Sr<sub>2</sub>AsH (P4/mmm) by DFT (LDA) (remark: doubtful) -> density of states within about 0.2 eV of the Fermi level 0.030 states/eV per atom
L12 MnPt<sub>3</sub> by PW91 -> net moment 1.06 μB per atom [observed: saturation moment per atom = 1.01 μB]
BC<sub>2</sub>N (P222<sub>1</sub>) by HSE06@PBE -> calculated smallest direct gap 3.359 eV
RuRhCo<sub>2</sub> (Cmmm), under biaxial strain of +0.8% in the (001) plane by r2SCAN+rVV10 -> net moment 1.56 μB per atom
SnSi<sub>5</sub> (P-6m2) by GFN1-xTB (tight binding) -> volume 23.4 Å³ per atom
GeSiO<sub>4</sub> (P2<sub>1</sub>) by DFT-PBE (remark: doubtful) -> mean distance to the nearest neighbour 1.685 Å, shortest distance from Ge to its first shell of neighbours 1.769 Å, longest distance from Ge to its first shell of neighbours 1.782 Å
Mg<sub>3</sub>Cu<sub>3</sub>As<sub>4</sub> (P-43m) by AM05 -> density of states within about 0.2 eV of the Fermi level 0.502 states/eV per atom
wurtzite ZnSe (P6<sub>3</sub>mc) by DFT-PBEsol -> lattice constant a 3.979 Å, lattice constant c 6.540 Å, density 5.345 g/cm³, mean distance to the nearest neighbour 2.441 Å [observed: a = 3.996, c = 6.55 Å (wurtzite), density = 5.26 g/cm³ (wurtzite, 300 K)]
MgZnF<sub>4</sub> (Cmmm), under uniaxial strain of -0.8% in the [010] direction by DFT (LDA) (remark: without LO-TO splitting) -> top optical phonon 539 cm⁻¹
Zr<sub>4</sub>CN<sub>2</sub> (I4/mmm), under uniaxial strain of +2% in the [110] direction by PET-OMat-S (machine-learned potential) -> volume 14.3 Å³ per atom
Al<sub>4</sub>PAs<sub>2</sub>Sb (Amm2) by vdW-DF2 -> energy of formation -0.62 eV per atom
W<sub>3</sub>Re (Immm), under uniaxial strain of +1.5% in the [001] direction by DFT (LDA) -> density of states within about 0.2 eV of the Fermi level 0.652 states/eV per atom, mean Fermi velocity 6.197 10⁵ m/s
InScO3 (Cm) by DFT-PBEsol -> density 5.488 g/cm³, mean distance to the nearest neighbour 2.056 Å, lattice constant a 12.03 Å, lattice constant b 3.217 Å, lattice constant c 6.791 Å, β of the conventional cell 106.8 °
Ba<sub>2</sub>NiMoSe<sub>6</sub> (Fm-3m) by DFT-PBE -> net moment 0.10 μB per atom
KNa<sub>2</sub>NiO<sub>3</sub> (Cmcm) by DFT-r2SCAN -> net moment 0.00 μB per atom
Zn2SSe (R3m) by HSE06@PBE -> calculated smallest direct gap 2.517 eV
HfZrTaN3 (P-3m1) by MACE-MPA-0 (machine-learned potential) -> bulk modulus 294 GPa
Mo<sub>3</sub>Fe<sub>3</sub>Ga<sub>2</sub>C<sub>2</sub> (P-4m2) by DFT-PBE -> volume 12.7 Å³ per atom
Bi2IrFeO6 (P4mm) by DFT-r2SCAN -> net moment 0.51 μB per atom
Ti<sub>2</sub>Sn<sub>3</sub>S<sub>5</sub>Se<sub>5</sub> (P3m1), under biaxial strain of +3% in the (0001) plane by PET-OMAD-S+D3(BJ) (machine-learned potential) -> volume 21.6 Å³ per atom
SnSSe, nanosheet, biaxially strained in plane by +3% by DFT-PBE -> hole mass (harmonic mean over directions) 0.600 m_e, energy relative to the unstrained cell 16.75 meV/atom, mean in-plane stress, positive in tension 2.047 N/m
orthorhombic tridymite (SiO2) (C2221) by DFT-r2SCAN -> mean electron mass 0.54 electron masses [observed: SiO2 (amorphous): electron mass = 0.5 m_e (film, tunnelling effective mass, thermally grown thin oxide, Fowler-Nordheim tunnelling)]
Mn<sub>3</sub>Co<sub>9</sub>O<sub>16</sub> (P-4m2) by DFT-r2SCAN -> largest spin moment on one atom 4.350 μB
hcp Tm (P63/mmc), +3% biaxial strain in the (0001) plane by DFT-PBE (remark: doubtful: the result may have an error that comes from the set-up or the analysis) -> density of states within about 0.2 eV of the Fermi level 11.01 states/eV per atom, mean Fermi velocity 0.338 10⁵ m/s, spin polarisation near the Fermi level -91.33 %
WSSe (Cm) by PBE+D3(BJ) -> lattice constant a 12.68 Å, lattice constant b 3.220 Å, lattice constant c 5.572 Å, density 8.723 g/cm³, mean distance to the nearest neighbour 2.447 Å, β of the conventional cell 99.17 °
WReS<sub>3</sub>Se, nanosheet by DFT-r2SCAN -> density of states within about 0.2 eV of the Fermi level 0.450 states/eV per atom
Sr3PBi (Pm-3m) by PBE+D3(BJ) -> bulk modulus 33 GPa
NbTe<sub>4</sub> (P4/mcc) by PET-OMAD-S (machine-learned potential) -> lowest optical phonon at the zone centre (negative if imaginary) 67.10 cm⁻¹
PbBr2 (P42/mnm), +1% biaxial strain in the (001) plane by MACE-MPA-0+D3(BJ) (machine-learned potential) -> volume 38.4 Å³ per atom [observed: unstrained PbBr2 (Pnma): volume = 30.34 Å³/atom (diffraction)]
InAlP<sub>2</sub> (P-4m2), under biaxial strain of +1.6% in the (001) plane, other dimensions fixed by PW91 -> calculated band gap 1.43 eV [observed: In0.5Al0.5P (zincblende random alloy, F-43m): smallest direct gap = 2.6 eV (film, low-temperature optical absorption)]
Pb<sub>2</sub>SnTiO<sub>6</sub> (P4mm) by DFT-PBEsol -> elastic Debye temperature 351.7 K
Te-I, at 1.5 GPa by DFT (LDA) -> calculated band gap 0.00 eV [observed: Te (P3121) at ambient pressure: band gap = 0.33 eV (0 K)]